Simulation summary

BaMgTiSe4 (barium magnesium titanium selenide) (P4/nbm)
functional: DD-r2SCANH
calculated direct gap Eg,dir: 3.757 eV

ordered Al1.5In0.5S3 (Cm), (001) plane strained biaxially by +1%
functional: HSE
calculated bandgap: 3.53 eV

Sr2SnO2SeS (Cm), +0.5% biaxial strain in the (100) plane
functional: GGA-PBEsol
E_strain: 0.354 meV atom⁻¹
mean in-plane stress σ∥ (positive = tensile): 0.557 GPa

Ir2CoNiGe8 (iridium cobalt nickel germanide) (I4/mmm)
functional: r²SCAN
average DOS within approximately ±0.4 eV of the Fermi level: 0.300 states/eV per atom
highest phonon frequency at q = 0 for the cell used in the calculation: 238.6 cm^-1
ΔE_mix vs. P4/mmm IrCoGe4 and P4/mmm IrNiGe4: -5.387 meV atom⁻¹

K4Cu4Se3S (Imm2)
functional: GGA-PBEsol
remark: doubtful: the gap is so narrow that the bands may be inverted
me*: 0.07 m_0

MgO (magnesium oxide) (F-43m)
functional: rigid-ion Morse (force field)
atomic volume: 12.1 Å3/atom
experiment: MgO (Fm-3m): volume = 9.34 Å³/atom (diffraction)

Mn6InGaC2 (manganese indium gallium carbide) (Fm-3m), under uniaxial strain of -2% in the [001] direction
functional: GGA-PBEsol
remark: without LO-TO splitting
highest optical phonon frequency at Γ: 780 cm^-1

BiAlSb2S6 (R3m)
functional: r2SCAN+D3(BJ)
enthalpy of formation: -0.54 eV/atom

Sc2Co3Pt intermetallic (R-3m)
functional: r²SCAN
atomic volume: 14.7 Å3/atom

TiPdAg2 intermetallic (Pmmn)
functional: EAM (force field)
VRH shear modulus G: 34.52 GPa
E_VRH: 95.07 GPa
Poisson's ratio (Voigt–Reuss–Hill average): 0.377
polycrystalline longitudinal sound velocity: 4.371 km/s
polycrystalline transverse sound velocity: 1.943 km/s
θD^el: 254.9 K

SbRuO3 (R3c)
functional: SOGGA11
incompressibility: 169 GPa

InBiO4 (indium bismuth oxide) (Cmcm)
functional: HSE
atomic volume: 15.4 Å3/atom

Ga4SiGe3O14 (R-3m)
functional: r2SCAN+D3(BJ)
me*: 0.26 m_0

ScGaCu2O4 (scandium gallium copper oxide) (P-3m1), m/n superlattice, m = 1, n = 1
functional: revM11
calculated bandgap: 8.69 eV

HgBr3 (C2)
functional: GGA-PBEsol
a-axis lattice constant: 12.08 angstrom
unit cell dimension b: 6.291 angstrom
unit cell dimension c: 8.930 angstrom
density: 5.111 g/cm3
mean NN distance: 2.594 angstrom
conventional-cell β: 122.5 degrees

post-perovskite MgGeO3 (Cmcm)
functional: r2SCAN+D3(BJ)
one-third of the trace of the high-frequency dielectric tensor: 3.632
long-wavelength refractive index n∞ averaged over polarisation directions: 1.906
experiment: MgGeO3 (phase not stated): refractive index = 1.759 (at 589 nm, greatest principal value)